Calculated properties

hexagonal NaBaP (P-62m) was studied in r²SCAN+rVV10, where its bulk modulus B0 equals 37 GPa. verbeekite (palladium diselenide) was studied in r2SCAN, where its ΔHf equals -0.32 eV/atom. alpha-gallium mononitride was studied in r2SCAN, where its average sound velocity vm equals 4.79 km s⁻¹, its maximum speed of sound in any direction equals 8.09 km s⁻¹, its min. single-crystal sound speed (all directions) equals 4.00 km s⁻¹, its polycrystalline acoustic impedance equals 46.2 MRayl and its minimum lattice thermal conductivity at room temperature (Cahill model) equals 1.38 W m-1 K-1. As measured, it has a mean speed of sound of 4.939 km/s (single crystal, average of measured single-crystal elastic constants). Within r²SCAN+rVV10, HgCd2ZnSe4 (I-42m) (temperature: 300) is found to have a r2SCAN BTE lattice thermal conductivity along c at room temperature of 1.33 W m-1 K-1. CuBe30BSe32 (P-43m) (temperature: 300) was studied in Boltzmann equation in PET-MAD, on a structure that the potential relaxed and DFT didn't, where its four-phonon scattering rate normalized to the total rate for heat-carrying phonons at room temperature (BTE with MLP force constants) equals 7.6 %, its Λ50 at room temperature (phonon BTE, MLIP) equals 217.8 nm, its lattice contribution to the a-axis thermal conductivity at room temperature (MLFF + BTE) equals 26.81 W m-1 K-1, its phononic thermal conductivity κph parallel to the crystallographic b axis at room temperature from the BTE with a machine learning potential (MLP) equals 26.81 W m-1 K-1 and its κph ∥ c (300 K, BTE, ML potential) equals 26.81 W m-1 K-1. Within r2SCAN, tetragonal ZnGa2GeP4 (I-4) is found to have a mean atomic volume of 20.1 Å³ per atom. Within G0W0 from PBEsol, trigonal Mn3Ni2Zn (P-3m1) is found to have a G0W0/PBEsol hot-electron lifetime at 2 eV of 2.6 fs, an electron inelastic mean free path at 2 eV (G0W0 on top of PBEsol) of 0.8 nm, an electron inelastic mean free path at 5 eV (G0W0 on top of PBEsol) of 1.0 nm, a quasihole lifetime at 2 eV from one-shot GW on top of PBEsol of 3.5 fs, an inelastic mean free path λh for holes at 2 eV from one-shot GW with a PBEsol starting point of 0.4 nm and an IMFP of majority-spin electrons relative to minority-spin electrons at 2 eV (single-shot GW, PBEsol orbitals) of 22.6. tetragonal Cu5Pt4O9 (I-42m) was studied in r²SCAN+U, where its mean atomic volume equals 11.8 Å³ per atom. Within PBEsol, orthorhombic Cr6AlSi2B6 (Cmmm) is found to have a ΔHf of -0.50 eV/atom. triclinic MnSiP5 (P-1) was studied in HSE06, where its calculated band gap equals 1.14 eV. Within r2SCAN, the (001) surface of Hf3CN (Fddd) is found to have a work function of 3.59 eV. monoclinic LuCu6Ta7O22 (C2) was studied in r²SCAN+U, where its modulus of rigidity equals 85 GPa and its E-modulus equals 226 GPa. Within r2SCAN, Na2LaAlS4 (I-42m) is found to have a ΔHf of -1.66 eV/atom. rhombohedral Sb4Te2Se (R-3m) was studied in r²SCAN+rVV10 (remark: without spin-orbit coupling), where its calculated band gap equals 0.00 eV. Within r2SCAN, the (001) surface of HfTa2ReOsB2 (Amm2) is found to have a surface energy γ of 3.36 J m-2. Within rev-vdW-DF2, trigonal Cs2Au3Br (P-3m1) is found to have a magnetization M of 0.00 μB/atom.